WC predicts that ZnCaBa2O4 (Cmmm, no. 65) has a calculated band gap of 1.0 eV.

MN12-SX gives TaNi2In (Fm-3m) a calculated band gap of 0.0 eV.

rMGGAC gives BeHgZnS3 (Imm2) a calculated band gap of 2.3 eV.

DD-RSH-CAM predicts that AlB2N3 (P63mc, no. 186) (ε_biax = -0.5% in the (0001) plane) has a calculated band gap of 6.0 eV.

hybrid DFT (HSE06) predicts that Ir3Mo (P63/mmc, no. 194) (ε_biax = +0.75% in the (0001) plane) has a calculated band gap of 0.0 eV.

hybrid DFT (HSE06) predicts that CGe2Si5 (R3m, no. 160) has a calculated band gap of 0.0 eV.

revTPSS predicts that Hf2As3S (P4mm, no. 99) has a calculated band gap of 0.0 eV.

DFT (r2SCAN) gives InZnAgSe3 (Cm, no. 8) a calculated band gap of 0.4 eV.

PBEsol+U predicts that ZnCdTl2F6 (P4/mmm, no. 123) (P = 6 GPa) has a calculated band gap of 3.4 eV.

DD-RSH-CAM gives Rb2Sc2F4BrCl3 (I4mm) a calculated band gap of 8.5 eV.

EV93 gives Be4Si3CN8 (C2, no. 5) (uniaxial strain ε = -2.4% along [001]) a calculated band gap of 3.8 eV.

SOGGA predicts that stannite copper cadmium tin selenide (ε_biax = -3.6% in the (100) plane) has a calculated band gap of 0.0 eV. As measured, unstrained Cu2CdSnSe4 (tetragonal, I-42m) has a band gap of 0.96 eV.

DFT (r2SCAN) gives MoN2 (P-6m2) (-1% biaxial strain in the (0001) plane) a calculated band gap of 1.1 eV.

HSE06+D3(BJ) predicts that AlSeCl7 (P1, no. 1) has a calculated band gap of 4.1 eV.

DFT (r2SCAN) gives RbClF2 (R-3m, no. 166) (with the lattice vectors of KClF2) a calculated band gap of 3.9 eV.

hybrid DFT (HSE06) predicts that Hf2ZrB6 (P6/mmm, no. 191) has a calculated band gap of 0.0 eV.

hybrid DFT (HSE06) predicts that PbS2 (Pnnm) has a calculated band gap of 1.2 eV.

DD-r²SCANH predicts that In4TlI2Br3 (Imm2, no. 44) has a calculated band gap of 1.7 eV.

DFT (PBEsol) predicts that HgCd2Be2Te5 (R3m, no. 160) has a calculated band gap of 0.5 eV.

hybrid DFT (HSE06) predicts that AlAu2CaS4 (I-42m, no. 121) has a calculated band gap of 0.0 eV.

MN12-SX gives alpha′-digallium trisulfide (Cc, no. 9) (P = 4 GPa) a calculated band gap of 3.2 eV. Experiment gives Ga2S3 (Cc) at ambient pressure a band gap of 3.2 eV.

DFT (PBEsol) gives Cd3ZnSTe3 (P3m1, no. 156) (remark: doubtful: the gap is so narrow that the bands may be crossed or inverted) a calculated band gap of 0.0 eV.

r²SCAN+D3(BJ) predicts that InZn2AgS4 (I-42m, no. 121) has a calculated band gap of 1.6 eV. Experimentally, Ag0.5In0.5ZnS2 (alloy) has an optical gap of 1.95 eV (solid solution of ZnS and AgInS2).

DFT (r2SCAN) predicts that Mg2Ba2O2SeTe (P3m1, no. 156) has a calculated band gap of 2.7 eV.

hybrid DFT (HSE06) gives SnAg2MgSe4 (I-42m, no. 121) a calculated band gap of 1.1 eV.

DFT (r2SCAN) predicts that CdY4La (P4/mmm, no. 123) has a calculated band gap of 0.0 eV.

hybrid DFT (HSE06) gives Pb4SnS3Se2 (Imm2) (-3% biaxial strain in the (100) plane) (remark: doubtful: so small a gap may close between the k-points) a calculated band gap of 0.1 eV.

PBEsol+DMFT gives FeGe2 (I4/mcm) (-1.6% uniaxial strain along [001]) a calculated band gap of 0.0 eV. In experiments on unstrained FeGe2 (I4/mcm), the band gap is 0 eV (metallic, no gap).

HISS predicts that ZrTi (I4/mmm, no. 139) has a calculated band gap of 0.0 eV.

DFT (r2SCAN) gives Zn2CdSSe2 (Cm, no. 8) a calculated band gap of 1.6 eV.

PBEsol+D3(BJ) gives chalcopyrite silver indium ditelluride (uniaxial strain ε = +2.25% along [110]) (remark: doubtful: the gap is so narrow that the bands may be crossed or inverted) a calculated band gap of 0.1 eV. In the lab, unstrained AgInTe2 (I-42d) shows a band gap of 0.95 eV (photoconductivity).

GFN1-xTB (tight binding) predicts that W3S8O (Cmmm, no. 65) (P = 4 GPa) has a calculated band gap of 0.0 eV.